Computed values

With DFT-r2SCAN, we obtain for monoclinic Ca2H(BH4)3 (space group Pm) an atomic volume of 9.3 Å3/atom.
With DFT-r2SCAN, we obtain for cubic AgInCr4S8 (space group F-43m) an atomic volume of 19.2 Å3/atom.
Calculations on triclinic CuB3Se5 (space group P1) with DFT-r2SCAN yield an atomic volume of 17.1 Å3/atom.
With DFT-PBE, we obtain for rhombohedral CaLu2Te4 (space group R-3m) an atomic volume of 34.8 Å3/atom.
With r2SCAN+rVV10, we obtain for monoclinic Ag2BiTeI3 (space group Pm) an atomic volume of 34.8 Å3/atom.
With HSEsol, we obtain for chalcopyrite CuAlSe2 (space group I-42d) an atomic volume of 21.3 Å3/atom. In experiments on CuAlSe2 (I-42d), the volume is 21.54 Å³/atom (diffraction).
Calculations on tetragonal Tl2CdTiTe4 (space group I-42m) with r2SCAN+rVV10 yield an atomic volume of 32.0 Å3/atom.
With r2SCAN+rVV10, we obtain for Rb3Cu3Sb2 (space group R-3m) (no spin) an atomic volume of 30.2 Å3/atom.
Calculations on trigonal Mg3Mn3V2S8 (space group P-3m1) with DFT-r2SCAN yield an atomic volume of 17.2 Å3/atom.
With r2SCAN+rVV10, we obtain for tetragonal SrCuSeF (space group P4/nmm) an atomic volume of 17.8 Å3/atom. Experimentally, SrCuSeF (P4/nmm) has a volume of 18.25 Å³/atom (diffraction).
Calculations on tetragonal LiBiW2O8 (space group I-4) with DFT-HSE06 yield an atomic volume of 12.9 Å3/atom.
With DFT-PBE, we obtain for tetragonal Cs5GdO4 (space group P42/n) an atomic volume of 36.9 Å3/atom.